[r2SCAN] Mg3CoO4 (Cmmm): largest local magnetic moment (spin contribution) = 2.608 μ_B
[HSE06] rhombohedral MoSbF6 (R-3): largest local magnetic moment (spin contribution) = 2.627 μ_B, median photon energy of the optical transitions = 10.01 eV
[r2SCAN] FeTeCl7 (P1), at 2 GPa: largest local magnetic moment (spin contribution) = 3.853 μ_B
[PBEsol+SOC] rhombohedral NiAg2Mn2O6 (R3): largest local magnetic moment (spin contribution) = 2.677 μ_B, magnitude of the largest atomic orbital magnetic moment = 0.121 μ_B
[DD-RSH-CAM] tetragonal CrAlF6 (P4/mmm), magnetic configuration: parallel: largest local magnetic moment (spin contribution) = 2.609 μ_B
[r2SCAN+rVV10] trigonal Ni3Nb2S8 (P-3m1) (remark: not the ground state): largest local magnetic moment (spin contribution) = 1.341 μ_B
[LDA] trigonal sodium hexafluorochromate(III) (P-31c): largest local magnetic moment (spin contribution) = 2.962 μ_B
[HSE06] tetragonal LiCa2RuO6 (I4/m), +1.6% uniaxial deformation along [110] (remark: doubtful: the cells may differ in a second way, such as a distortion that only some of them made, so their differences needn't come from the stated change): largest local magnetic moment (spin contribution) = 0.564 μ_B, ΔE vs. the undeformed cell = -19.26 meV/atom, uniaxial stress (tension positive) = 0.746 GPa
[HSE06] monoclinic MnRhCl6 (C2), two-up, one-down spin sequence: largest local magnetic moment (spin contribution) = 3.909 μ_B, energy relative to the ferromagnetically initialized state = 0.552 meV per Mn atom
[rev-vdW-DF2] tetragonal oxygen (P42/mnm), under 2 GPa pressure: largest local magnetic moment (spin contribution) = 0.812 μ_B, median photon energy of the optical transitions = 13.70 eV
[N12] triclinic K2H4CoS2O10 (P-1): largest local magnetic moment (spin contribution) = 2.576 μ_B
[r2SCAN] K2AgMnBr6 (C2/m), spins ferromagnetic: largest local magnetic moment (spin contribution) = 4.130 μ_B
[HSE06] Ca2ScRuO6 (C2/m), on the lattice of Sr2ScRuO6: largest local magnetic moment (spin contribution) = 2.210 μ_B
[PBEsol0] trigonal PbMn2F6 (P-31m), FM ordering: largest local magnetic moment (spin contribution) = 4.636 μ_B
[HSE06] orthorhombic TiVCr2N4 (Pmmm), under 6 GPa pressure (remark: doubtful): largest local magnetic moment (spin contribution) = 2.706 μ_B
[HSE06+D3] C14H20CuF12N2O2 (P2/c), at 1.5 GPa: largest local magnetic moment (spin contribution) = 0.663 μ_B
[PBEsol] cubic CuCr4AlSe8 (F-43m), uniaxial [110] strain of +2%, laterally clamped: largest local magnetic moment (spin contribution) = 2.773 μ_B, ΔE vs. the undeformed cell = 2.812 meV/atom, uniaxial stress (tension positive) = 2.524 GPa
[PBEsol] thortveitite-type cobalt pyrophosphate, 120° spin spiral: largest local magnetic moment (spin contribution) = 2.604 μ_B, relative energy vs. the run started with all spins parallel = -5.606 meV per Co atom
[r2SCAN] defect chalcopyrite manganese gallium selenide, magnetic configuration: parallel: largest local magnetic moment (spin contribution) = 4.236 μ_B; vs lab value: MnGa2Se4 (I-4): ordered moment 4.8 μB (for Mn, neutron powder diffraction at 4.2 and 3 K)
[HSE06] orthorhombic HfTi2VO8 (C222), +0.8% isotropic strain within the (100) plane: largest local magnetic moment (spin contribution) = 0.953 μ_B
[HSE06] trigonal BaSrCo4O8 (P-3), +3% uniaxial deformation along [0001]: largest local magnetic moment (spin contribution) = 2.914 μ_B
[r2SCAN] tetragonal CoSnF6 (I4/m), (101)-layered antiferromagnetic order: largest local magnetic moment (spin contribution) = 2.706 μ_B
[PBEsol] cubic CrPt7 (Fm-3m): largest local magnetic moment (spin contribution) = 2.909 μ_B, Poisson's ratio (Voigt–Reuss–Hill average) = 0.361, speed of sound (longitudinal, polycrystalline) = 4.375 km/s, transverse elastic wave velocity in the polycrystal = 2.040 km/s, Debye temperature from elastic wave velocities = 278.7 K
[HSE06] rhombohedral Sb4MnSe8 (R-3m), +1.6% isotropic strain within the (0001) plane (remark: doubtful: the run may have ended in a false, metastable or unconverged electronic or spin state): largest local magnetic moment (spin contribution) = 4.317 μ_B
[HSE12s] monoclinic silver chromium thiophosphate (P2/c), uniaxial [001] strain of +2.4%, laterally clamped (remark: not the ground state): largest local magnetic moment (spin contribution) = 3.143 μ_B
[HLE17] Na2MoOCl5 (I4mm): largest local magnetic moment (spin contribution) = 1.004 μ_B
[HSE06] monoclinic OsS2I12 (C2/m) (remark: doubtful: the result may have an error that comes from the set-up or the analysis): largest local magnetic moment (spin contribution) = 1.433 μ_B
[HSE06] monoclinic FeMnO3 (P21/m): largest local magnetic moment (spin contribution) = 3.665 μ_B
[PBEsol] Ni2BiSbO8 (Immm), on the lattice of Fe2BiSbO8 (remark: doubtful): largest local magnetic moment (spin contribution) = 0.284 μ_B
[HSE06] rhombohedral Mg2MoInO6 (R3), +1% isotropic strain within the (0001) plane: largest local magnetic moment (spin contribution) = 0.874 μ_B, ΔE vs. the undeformed cell = 2.126 meV/atom, ⟨σ∥⟩ (tension positive) = 3.374 GPa
[HSEsol] orthorhombic CrSn2TaO8 (Immm): largest local magnetic moment (spin contribution) = 2.598 μ_B
[HSE06] LuVNO (P4/mmm), +4.5% biaxial strain in the (001) plane: largest local magnetic moment (spin contribution) = 2.525 μ_B, ΔE vs. the undeformed cell = 57.26 meV/atom, ⟨σ∥⟩ (tension positive) = 15.10 GPa